crystal, space group, case, functional, V/N [Å^3/atom], measured
Ruddlesden-Popper Ba2ZrO4, I4/mmm, at 3 GPa, DFT (LDA), 16, Ba2ZrO4 (I4/mmm) at ambient pressure: volume 17.16 Å³/atom (diffraction)